Calculated properties

At the r2SCAN meta-GGA level, the (110) orthorhombic CaPtZn3 surface (space group Cmcm, orthorhombic) (thickness t = 20.5 Å) shows a work function of 3.95 eV. According to r2SCAN+rVV10, the (100) tetragonal MnAg3Se4 surface (space group I-42m, tetragonal) (thickness t = 14.6 Å) has a magnetic moment per atom of 0.27 μB/atom. At the r2SCAN meta-GGA level, Ag incorporated on the Pt sublattice (AgPt) (10-fold site) in triclinic Pt8Al2Si (space group P-1, triclinic) (1 out of 24) shows a N(E) within ~0.4 eV of E_F of 0.388 states/eV per atom. At the HSE06 hybrid DFT level, I incorporated on the Te sublattice (ITe) (site 1 of 2) in trigonal Cd3Hg3S4Te2 (space group P3m1, trigonal) (1 out of 6) shows a computed E_LUMO − E_HOMO of 0.000 eV. According to DFT-LDA, the (11-20) rhombohedral HfZrAsP surface (space group R3m, rhombohedral) (thickness t = 7.3 Å) has a N(E) within ~0.2 eV of E_F of 0.454 states/eV per atom. According to GAM, the (001) monoclinic Ag2Zn3Ga2 surface (space group C2/m, monoclinic) (thickness t = 19.6 Å) (remark: doubtful: it includes the strain energy of another functional's geometry) has a surface energy per unit area of 0.68 J/m2. According to r2SCAN meta-GGA, rhombohedral AlBiS2 (space group R-3m, rhombohedral) has an E_f of -0.89 eV atom⁻¹. At the PET-OMAD-S (machine-learned potential) level, tetragonal Ta2Ru (space group P4/mmm, tetragonal) shows an average volume per atom of 16.2 Å³ per atom. According to r2SCAN meta-GGA, monoclinic Sc8FeCu2 (space group C2/m, monoclinic) has a computed bandgap energy of 0.00 eV. According to HSE06 hybrid DFT, orthorhombic CoPt3Ni3 (space group Imm2, orthorhombic) has a magnetic moment per atom of 0.87 μB/atom. At the HSE06 hybrid DFT level, the (11-20) trigonal Sr2NiCu3Si2 surface (space group P3m1, trigonal) (thickness t = 10.2 Å) (remark: doubtful: it includes the strain energy of another functional's geometry) shows a surface energy per unit area of 1.06 J/m2. At the GAM level, the (010) surface of MgSc5Se6 (space group C2/m) (5.7 Å film) shows a work function of 3.03 eV. At the r2SCAN meta-GGA level, Au incorporated on the vanadium sublattice (Au_V) in L10 VIr (1 out of 16) shows a N(E) within ~0.4 eV of E_F of 1.002 states/eV per atom. At the PBEsol+U level, cubic CsKNaUCl6 (space group F-43m, cubic) (remark: doubtful: it includes the strain energy of another functional's geometry) shows an energy relative to the composition-weighted average of Cs2NaUCl6 and K2NaUCl6 in their Fm-3m forms of 0.416 meV/atom. At the WC level, a (100)-oriented film of Ta2NbAl2 (approximately 14 Å thick, indexed in the ordered unit cell, with In on the outermost Al sites) shows a N(E) within ~0.2 eV of E_F of 0.575 states/eV per atom. According to PET-OMat-S (machine-learned potential), the (001) surface of clinopyroxene CaZnGe2O6 (space group C2/c) (10.5 Å film) has a surface energy per unit area of 0.72 J/m2. At the r2SCAN meta-GGA level, a neutral Al-on-Hf antisite defect (AlHf) in tetragonal Hf2PdNi3Al2 (space group P-4m2, tetragonal) (32-atom host supercell) shows an average outward displacement of the defect's nearest neighbors of -0.054 angstrom and a greatest distance moved by any host atom of 0.167 angstrom. At the DFT (PBEsol) level, trigonal Sr2LaFe3O9 (space group P-3m1, trigonal) shows a N(E) within ~0.4 eV of E_F of 0.329 states/eV per atom, a spin polarization near the Fermi level of -49.70 % and a largest single-site spin moment (m_max) of 2.615 Bohr magnetons. Experiment gives Sr2LaFe3O9 (P-3c1) an ordered moment of 3.28 μB (for Fe, 5 K, neutron powder diffraction). According to HISS, a neutral Al-on-W antisite defect (AlW) (site 3 of 4) in trigonal NbW4AlN6 (space group P3m1, trigonal) (48-atom host supercell) has a N(E) within ~0.4 eV of E_F of 0.395 states/eV per atom. According to DFT (PBEsol), MgSc2Ni (space group P4/mmm) has a C13 of 57.04 GPa, a C33 of 58.58 GPa, a C44 of 48.40 GPa, a Poisson's ratio from the Hill-averaged bulk and shear moduli of 0.310, a speed of sound (longitudinal, polycrystalline) of 5.200 km s⁻¹ and a polycrystalline shear wave velocity of 2.731 km s⁻¹. According to HSE06 hybrid DFT, a neutral La-on-Co antisite defect (LaCo) in tetragonal LaRuCoB2 (space group I-4m2, tetragonal) (25-atom supercell, referenced to the pure elements) (remark: doubtful: it includes the strain energy of another functional's geometry) has a ΔE_f of 5.42 eV. At the SCAN+rVV10 level, the (100) orthorhombic Ca2PtO4 surface (space group Pbam, orthorhombic) (thickness t = 14.3 Å) shows an ionisation energy of 4.43 eV. According to r2SCAN+rVV10, the (100) orthorhombic SrCo2Ga5 surface (space group Immm, orthorhombic) (thickness t = 7.9 Å) has a N(E) within ~0.2 eV of E_F of 0.733 states/eV per atom. According to SevenNet-0 (machine-learned potential), rhombohedral Sc3HfPd4 (space group R-3m, rhombohedral) has an arithmetic mean of the Voigt and Reuss shear moduli of 8.12 GPa, a Young's modulus (Voigt–Reuss–Hill average) of 23.80 GPa, a C11 of 144.7 GPa, a C12 of 113.7 GPa, a C13 of 99.12 GPa and a C33 of 141.2 GPa. According to HSE06 hybrid DFT, the (010) monoclinic FeSeS surface (space group P21/c, monoclinic) (thickness t = 5.5 Å) has a conduction band minimum below the vacuum level of 3.94 eV. At the rev-vdW-DF2 level, hexagonal BaCuSn (space group P63/mmc, hexagonal) shows a N(E) within ~0.4 eV of E_F of 0.731 states/eV per atom. According to PET-OMat-S (machine-learned potential), WMn2Si (space group Fm-3m) has an arithmetic mean of the Voigt and Reuss shear moduli of 122.3 GPa, a Young's modulus (Voigt–Reuss–Hill average) of 319.2 GPa, a C11 of 436.5 GPa, a C12 of 190.4 GPa, a C44 of 121.9 GPa and a Poisson's ratio from the Hill-averaged bulk and shear moduli of 0.305. At the r2SCAN+D3(BJ) level, Cl incorporated on the S sublattice (ClS) (site 1 of 5) in triclinic Zr2Sn3S5Se5 (space group P1, triclinic) (1 out of 10) shows an energy of substitution of -0.98 eV. According to mBEEF, orthorhombic Ni5AlSeS (space group Cmcm, orthorhombic) (remark: doubtful: it includes the strain energy of another functional's geometry) has an energy relative to the composition-weighted average of Ni5AlSe2 and Ni5AlS2 in their I4/mmm forms of -2.310 meV/atom. According to HSE06 hybrid DFT, tetragonal Sr4CaS5 (space group I4/mmm, tetragonal) has an E_f of -2.32 eV atom⁻¹. At the BLYP level, a neutral K-on-Zr antisite defect (KZr) in monoclinic K2PbZrSe4 (space group P2/m, monoclinic) (32-atom supercell, referenced to the pure elements) (remark: doubtful: it includes the strain energy of another functional's geometry) shows a ΔE_f of 3.39 eV. At the PBEsol+DMFT level, tetragonal Zr4Ir4FeCoNi2Al4 (space group I-42m, tetragonal) shows a maximum dynamically screened moment of a d shell in the paramagnetic state of 0.798 Bohr magnetons, a largest instantaneous d-electron local moment of 1.775 Bohr magnetons and a quasiparticle mass enhancement of 1.743.